{"compound": "monoclinic Ni2Cu3", "space_group": "#12", "system": "-2% uniaxial strain along [100]", "method": "r2SCAN", "cell length a [Å]": 8.123, "unit-cell edge length b [Å]": 2.497, "c-axis lattice parameter [Å]": 6.114, "calculated density [g cm⁻³]": 9.386, "mean nearest-neighbour (NN) spacing [Å]": 2.438, "minimum first-shell distance around Ni [Å]": 2.442}
{"compound": "trigonal TiMoN2", "space_group": "#156", "system": "+2.4% biaxial strain in the (0001) plane", "method": "PBE", "cell length a [Å]": 2.958, "c-axis lattice parameter [Å]": 21.70, "calculated density [g cm⁻³]": 6.939, "mean nearest-neighbour (NN) spacing [Å]": 2.168, "minimum first-shell distance around Mo [Å]": 2.199, "maximum first-shell bond length around molybdenum [Å]": 2.227}
{"compound": "monoclinic ordered Ge0.5Si2.5N4", "space_group": "#6", "system": "-3.6% biaxial strain in the (100) plane", "method": "PBEsol", "cell length a [Å]": 7.768, "unit-cell edge length b [Å]": 2.833, "c-axis lattice parameter [Å]": 7.424, "calculated density [g cm⁻³]": 3.750, "mean nearest-neighbour (NN) spacing [Å]": 1.716, "minimum first-shell distance around Ge [Å]": 1.766}
{"compound": "tetragonal NaAu2N", "space_group": "#123", "method": "PBEsol", "cell length a [Å]": 4.145, "c-axis lattice parameter [Å]": 4.875, "calculated density [g cm⁻³]": 8.544, "mean nearest-neighbour (NN) spacing [Å]": 2.164}
{"compound": "TaN", "space_group": "P-62m", "system": "+1.6% uniaxial strain along [0001]", "method": "PBEsol", "cell length a [Å]": 5.166, "c-axis lattice parameter [Å]": 2.943, "calculated density [g cm⁻³]": 14.28, "mean nearest-neighbour (NN) spacing [Å]": 2.079, "minimum first-shell distance around Ta [Å]": 2.036, "maximum first-shell bond length around tantalum [Å]": 2.166, "expt.": "unstrained TaN (ε, hexagonal, P-62m): a = 5.191, c = 2.906 Å, density = 13800 kg/m³"}
{"compound": "CuGaS2", "space_group": "P3m1", "system": "+1% biaxial strain in the (0001) plane", "method": "PBEsol", "cell length a [Å]": 3.788, "c-axis lattice parameter [Å]": 6.129, "calculated density [g cm⁻³]": 4.304, "maximum first-shell bond length around sulfur [Å]": 2.410, "relative change in the (0001) interplanar spacing [%]": -0.603, "expt.": "unstrained CuGaS2 (gallite, I-42d): density = 4.35 g/cm³ (calculated from X-ray cell)"}
{"compound": "α-Sn2P2O7", "system": "-1% biaxial strain in the (001) plane", "method": "PBEsol", "cell length a [Å]": 5.152, "unit-cell edge length b [Å]": 9.611, "c-axis lattice parameter [Å]": 7.266, "calculated density [g cm⁻³]": 4.174, "mean nearest-neighbour (NN) spacing [Å]": 1.638, "minimum first-shell distance around O [Å]": 1.520, "expt.": "unstrained Sn2P2O7 (amorphous): density = 4.009 g/cm³ (288.6 K)"}
{"compound": "stannite CuZn2GaS4", "method": "PBEsol", "cell length a [Å]": 5.324, "c-axis lattice parameter [Å]": 10.59, "calculated density [g cm⁻³]": 4.340, "mean nearest-neighbour (NN) spacing [Å]": 2.289, "minimum first-shell distance around Ga [Å]": 2.290, "maximum first-shell bond length around gallium [Å]": 2.290, "expt.": "a = 5.363, c = 10.587 Å (299 K, diffraction)"}
{"compound": "tetragonal K4PtNiH4", "space_group": "#123", "system": "-2% uniaxial strain along [110]", "method": "PBEsol", "cell length a [Å]": 3.991, "c-axis lattice parameter [Å]": 12.02, "calculated density [g cm⁻³]": 3.594, "mean nearest-neighbour (NN) spacing [Å]": 2.072, "minimum first-shell distance around Ni [Å]": 1.565, "maximum first-shell bond length around nickel [Å]": 1.565}
{"compound": "ilmenite (TiFeO3)", "method": "PBE", "cell length a [Å]": 5.090, "c-axis lattice parameter [Å]": 14.10, "calculated density [g cm⁻³]": 4.777, "mean nearest-neighbour (NN) spacing [Å]": 1.939, "minimum first-shell distance around Ti [Å]": 1.908, "maximum first-shell bond length around titanium [Å]": 2.099, "expt.": "a = 5.088, c = 14.082 Å (powder X-ray diffraction), density = 4.79 g/cm³ (ilmenite, given as relative density)"}
{"compound": "rhombohedral ordered CoGe0.25Si0.75", "space_group": "#146", "system": "-1% uniaxial strain along [1-100]", "method": "PBE", "cell length a [Å]": 6.293, "c-axis lattice parameter [Å]": 7.840, "calculated density [g cm⁻³]": 7.228, "mean nearest-neighbour (NN) spacing [Å]": 2.333, "minimum first-shell distance around Si [Å]": 2.312, "maximum first-shell bond length around silicon [Å]": 2.813}
{"compound": "Ta2PdSe6", "system": "2D slab, -0.8% uniaxial strain in its plane, at right angles to a shortest lattice vector", "method": "PBEsol", "cell length a [Å]": 3.351, "unit-cell edge length b [Å]": 18.60, "mean nearest-neighbour (NN) spacing [Å]": 2.516, "thickness between the outermost atoms [Å]": 3.928, "minimum first-shell distance around Pd [Å]": 2.443, "maximum first-shell bond length around palladium [Å]": 2.447}
{"compound": "La2Sc2SnSi", "space_group": "I4mm", "system": "-0.5% biaxial strain in the (001) plane", "method": "PBEsol", "cell length a [Å]": 4.376, "c-axis lattice parameter [Å]": 16.36, "calculated density [g cm⁻³]": 5.454, "mean nearest-neighbour (NN) spacing [Å]": 3.004, "minimum first-shell distance around Sn [Å]": 3.036, "maximum first-shell bond length around tin [Å]": 3.377}
{"compound": "tetragonal Ba2CuTeSe6", "space_group": "#87", "method": "PBEsol", "cell length a [Å]": 6.690, "c-axis lattice parameter [Å]": 12.38, "calculated density [g cm⁻³]": 5.633, "mean nearest-neighbour (NN) spacing [Å]": 2.695}
{"compound": "perovskite-type RbNbO3", "space_group": "#38", "system": "-3% biaxial strain in the (001) plane", "method": "PBEsol", "cell length a [Å]": 3.865, "unit-cell edge length b [Å]": 5.620, "c-axis lattice parameter [Å]": 5.946, "calculated density [g cm⁻³]": 5.822, "mean nearest-neighbour (NN) spacing [Å]": 2.062, "minimum first-shell distance around O [Å]": 1.862, "expt.": "RbNbO3 (orthorhombic perovskite, Amm2): a = 3.994, b = 5.822, c = 5.865 Å (single crystal, 293 K, single-crystal XRD, on the paper's own axes)"}
{"compound": "monoclinic Ta5NbN6", "space_group": "#8", "system": "+1% biaxial strain in the (010) plane", "method": "r2SCAN", "cell length a [Å]": 10.53, "unit-cell edge length b [Å]": 5.797, "c-axis lattice parameter [Å]": 5.267, "calculated density [g cm⁻³]": 12.90, "mean nearest-neighbour (NN) spacing [Å]": 2.095, "minimum first-shell distance around Ta [Å]": 2.054}
{"compound": "triclinic ordered Ba0.75Sr0.25MoO4", "space_group": "#1", "system": "+0.75% biaxial strain in the (010) plane", "method": "r2SCAN", "cell length a [Å]": 5.606, "unit-cell edge length b [Å]": 7.392, "c-axis lattice parameter [Å]": 10.89, "calculated density [g cm⁻³]": 4.820, "mean nearest-neighbour (NN) spacing [Å]": 1.926, "minimum first-shell distance around Sr [Å]": 2.642}
{"compound": "trigonal NbMoS3Se", "space_group": "#156", "system": "at 1 GPa", "method": "r2SCAN+D3(BJ)", "cell length a [Å]": 3.269, "c-axis lattice parameter [Å]": 12.25, "calculated density [g cm⁻³]": 5.330, "mean nearest-neighbour (NN) spacing [Å]": 2.453, "minimum first-shell distance around Se [Å]": 2.571, "maximum first-shell bond length around selenium [Å]": 2.571}
{"compound": "monoclinic CuSbS2O8", "space_group": "#6", "system": "-1.6% biaxial strain in the (001) plane", "method": "PBEsol", "cell length a [Å]": 4.680, "unit-cell edge length b [Å]": 6.543, "c-axis lattice parameter [Å]": 4.968, "calculated density [g cm⁻³]": 4.159, "mean nearest-neighbour (NN) spacing [Å]": 1.579, "minimum first-shell distance around Cu [Å]": 1.972}
{"compound": "corundum-type In2O3", "space_group": "#167", "system": "+3% biaxial strain in the (0001) plane", "method": "PBEsol", "cell length a [Å]": 5.684, "c-axis lattice parameter [Å]": 14.10, "calculated density [g cm⁻³]": 7.011, "mean nearest-neighbour (NN) spacing [Å]": 2.164, "minimum first-shell distance around O [Å]": 2.164, "maximum first-shell bond length around oxygen [Å]": 2.285, "expt.": "unstrained In2O3 (hexagonal, R-3c): density = 7.311 g/cm³; unstrained In2O3 (α, corundum, R-3c): a = 5.487, c = 14.51 Å"}
{"compound": "PbSi2S", "space_group": "Cm", "method": "rev-vdW-DF2", "cell length a [Å]": 17.09, "unit-cell edge length b [Å]": 3.418, "c-axis lattice parameter [Å]": 11.51, "calculated density [g cm⁻³]": 4.960, "mean nearest-neighbour (NN) spacing [Å]": 2.396, "β (conventional cell) [deg]": 118.0}
{"compound": "hexagonal Cu3O2Se", "space_group": "#187", "system": "at 2.5 GPa", "method": "PBEsol", "cell length a [Å]": 3.448, "c-axis lattice parameter [Å]": 15.30, "calculated density [g cm⁻³]": 6.358, "mean nearest-neighbour (NN) spacing [Å]": 1.928, "minimum first-shell distance around Se [Å]": 1.835, "maximum first-shell bond length around selenium [Å]": 1.835}
{"compound": "monoclinic Pb6SSe2Te3", "space_group": "#12", "method": "PBEsol", "cell length a [Å]": 7.641, "unit-cell edge length b [Å]": 13.23, "c-axis lattice parameter [Å]": 7.632, "calculated density [g cm⁻³]": 8.293, "mean nearest-neighbour (NN) spacing [Å]": 3.052, "β (conventional cell) [deg]": 109.5}
{"compound": "orthorhombic ordered Ge0.8Si0.2", "space_group": "#74", "method": "PBEsol", "cell length a [Å]": 3.978, "unit-cell edge length b [Å]": 3.980, "c-axis lattice parameter [Å]": 27.99, "calculated density [g cm⁻³]": 4.774, "mean nearest-neighbour (NN) spacing [Å]": 2.426, "minimum first-shell distance around Si [Å]": 2.381}